DFT results

1. tetragonal Ca2GaNbO6 (I4/m, #87): DFT-r2SCAN cell volume per atom 12 A^3/atom
2. orthorhombic MgHfAg4 (Cmmm, #65), pressurized to 3 GPa: HSE03 cell volume per atom 18 A^3/atom
3. trigonal LaYCu2O4 (P-3m1, #164), 1/1 SL: DFT-HSE06 cell volume per atom 17 A^3/atom
4. PtPd2Zn (Pmmm): DFT-HSE06 cell volume per atom 15 A^3/atom
5. B4P2AsSb (P3m1): CAM-B3LYP cell volume per atom 14 A^3/atom
6. wurtzite aluminum phosphide, pressurized to 1.5 GPa: AM05 cell volume per atom 20 A^3/atom
7. triclinic AgZnVS3O (P1, #1): DFT-r2SCAN (remark: doubtful: this method may have relaxed the cell to another structure than the given one) cell volume per atom 21 A^3/atom
8. tetragonal ordered Ga0.5Al0.5N (P4/mmm, #123), -3% uniaxial strain parallel to [100]: N12 cell volume per atom 8 A^3/atom
9. La6As3P (Cm), +1.5% uniaxial strain along [100]: DFT-r2SCAN cell volume per atom 34 A^3/atom
10. monoclinic Li2HgSnSeTe3 (Cm, #8), +0.8% uniaxial strain parallel to [010]: DFT-PBEsol cell volume per atom 30 A^3/atom
11. tetragonal LaYAg2 (P4/mmm, #123): optPBE-vdW cell volume per atom 26 A^3/atom
12. monoclinic Lu4PAsBiSb (P2/m, #10): DFT-r2SCAN cell volume per atom 25 A^3/atom
13. CaNi3Al2 (P6/mmm), at 2 GPa: vdW-DF3-opt1 cell volume per atom 14 A^3/atom
14. C54 titanium digermanide (Fddd, #70): AM05 cell volume per atom 16 A^3/atom [measured: volume 15.97 Å³/atom (diffraction)]
15. Sn3PbGe8 (Cm): MACE-MPA-0 (machine-learned potential) cell volume per atom 27 A^3/atom
16. 2H-tantalum disulfide, under biaxial strain of -3% in the (0001) plane: r2SCAN+D3(BJ) cell volume per atom 18 A^3/atom [measured: unstrained TaS2 (P63/mmc): volume 19.18 Å³/atom (diffraction)]
17. orthorhombic NaAuO2 (sodium aurate) (Cmcm, #63): SevenNet-0 (machine-learned potential) cell volume per atom 16 A^3/atom
18. rhombohedral Ga7PAs6 (R3m, #160): DFT-r2SCAN cell volume per atom 22 A^3/atom
19. LuAg2 (I4/mmm): DFT-PBEsol cell volume per atom 19 A^3/atom
20. orthorhombic InBiS3 (Cmc21, #36): optB88-vdW cell volume per atom 26 A^3/atom
21. Rh3Pd (I4/mmm): CHGNet 0.3.0 (machine-learned potential) cell volume per atom 15 A^3/atom
22. rhombohedral MgCrCl6 (R-3, #148): DFT-r2SCAN cell volume per atom 21 A^3/atom
23. monoclinic NbN (niobium nitride) (Cm, #8): DFT-r2SCAN cell volume per atom 12 A^3/atom [measured: NbN (Fm-3m): volume 10.47 Å³/atom (diffraction)]
24. orthorhombic Sc2NiSb (Amm2, #38): OFR2 cell volume per atom 20 A^3/atom